Calculated properties

DFT-PBEsol predicts that Fe₃N₂ in I4/mmm (uniaxial [100] strain of +1.5%) (remark: not the ground state) has a magnetic moment of 0.0 μB per atom. DFT-HSE06 predicts that CdRhF₆ in R3̄ has a magnetic moment of 0.1 μB per atom. PBEsol+SOC gives ZrTiFeAl₃ in R3m a magnetic moment of 0.3 μB per atom. PBEsol+SOC gives TaCrSiC₃ in P3m1 a magnetic moment of 0.3 μB per atom. DFT-PBEsol predicts that nickel monoxide in R3̄m (uniaxial [11̄00] strain of -1%) has a magnetic moment of 0.0 μB per atom. WC gives FeCuC5N6O in I4mm (-1.2% biaxial strain in the (001) plane) a magnetic moment of 0.1 μB per atom. DFT-PBEsol predicts that MnPb2 in I4/mcm (+3% shear strain between [110] and [001]) has a magnetic moment of 0.0 μB per atom. DFT-PBEsol predicts that L10 NiFe in P4/mmm (uniaxial [100] strain of -3%) has a magnetic moment of 1.5 μB per atom. In the lab, unstrained Fe0.5Ni0.5 (alloy, Fm-3m) shows a saturation moment per atom of 1.56 μB (single crystal, 300 K, disordered, volume magnetization). DFT-r2SCAN gives dinickel orthosilicate spinel (biaxially strained by +1.6% in the (110) plane, cell otherwise fixed) a magnetic moment of 0.6 μB per atom. DFT-PBEsol predicts that VPt₃ in Fmmm has a magnetic moment of 0.1 μB per atom. Measurements on VPt3 (Pm-3m) find a saturation moment per atom of 0.025 μB (4.2 K, high-field magnetization to 150 kOe). DFT-r2SCAN gives NbCo₅ in F4̄3m (P = 6 GPa) a magnetic moment of 1.2 μB per atom. r²SCAN+SOC gives MnCo in Pm3̄m ((110) biaxial strain, ε = +3.6%) a magnetic moment of 2.1 μB per atom.